Computed values

* Rb2NaRuF6 (Fm-3m), (110) surface, 12.0 Å film: r2SCAN+D3(BJ) maximum local spin moment 0.708 μ_B
* InCr3VTe8 (R3m): HSE06 hybrid DFT maximum local spin moment 3.412 μ_B
* FrMnBr3 (P63/mmc): HSE06 hybrid DFT (remark: not the ground state) maximum local spin moment 4.621 μ_B
* K2BaCuN6O12 (Fmmm): r2SCAN+rVV10 maximum local spin moment 0.554 μ_B
* NiV2F12 (P-1): LDA+U maximum local spin moment 1.759 μ_B
* Ca3MnNiO6 (R-3c): BEEF-vdW (remark: not the ground state) maximum local spin moment 2.691 μ_B; vs expt.: ordered moment = 2.2 μB (for Mn, neutron powder diffraction)
* Y2NiF8 (C2/m): HSE06 hybrid DFT maximum local spin moment 1.793 μ_B
* SrFeO2Cl (C2/m): r2SCAN meta-GGA (remark: not the ground state) maximum local spin moment 3.922 μ_B
* CoOsF6 (R-3): DFT (PBEsol) maximum local spin moment 2.566 μ_B
* FeIr3 (Pm-3m): DFT-LDA (remark: doubtful) maximum local spin moment 0.026 μ_B
* La2Ti2SiO9 (C2/m), In(Ti) (site 1 of 2), 1 in 4: DFT (PBEsol) maximum local spin moment 0.104 μ_B
* PdNiF6 (R-3): r2SCAN meta-GGA maximum local spin moment 1.702 μ_B
* (11-20) PbRuTeO6 surface (P312), 7.9 Å film: DFT (PBEsol) maximum local spin moment 0.773 μ_B
* double perovskite MgNd2TiO6: BEEF-vdW maximum local spin moment 2.843 μ_B
* corundum-type V2O3 (R-3c), Mg(V), 1 in 16: HSE06 hybrid DFT maximum local spin moment 1.900 μ_B
* TiHf2NbO8 (Cmmm): AM05 maximum local spin moment 0.680 μ_B
* SrSnO3 (R-3c), Ag substituting for Sr, 25% Ag: r2SCAN+D3(BJ)-ATM (remark: doubtful: the cells may differ in a second way, such as a distortion that only some of them made, so their differences needn't come from the stated change) maximum local spin moment 0.368 μ_B
* Ta2VO6 (C2/m): r2SCAN+D3(BJ) maximum local spin moment 2.359 μ_B
* SrCuCo2F8 (Cmmm): HISS maximum local spin moment 2.744 μ_B
* (001) GdNbO4 surface (P2/c), 10.6 Å film: DFT (PBEsol) maximum local spin moment 6.883 μ_B
* double perovskite In2MnNiO6: DFT (PBEsol) maximum local spin moment 2.668 μ_B; vs expt.: ordered moment = 3 μB (for Mn, 1.5 K, neutron powder diffraction)
* FeAsO4 (P-1): DFT (PBEsol) maximum local spin moment 3.727 μ_B; vs expt.: FeAsO4 (P21/c): ordered moment = 4.01 μB (for Fe, 4.2 K, time-of-flight neutron powder diffraction)
* CoC6N6H8O2 (C2/m): rVV10 maximum local spin moment 2.575 μ_B
* MnSn2SbO8 (Cmmm): HSEsol maximum local spin moment 3.765 μ_B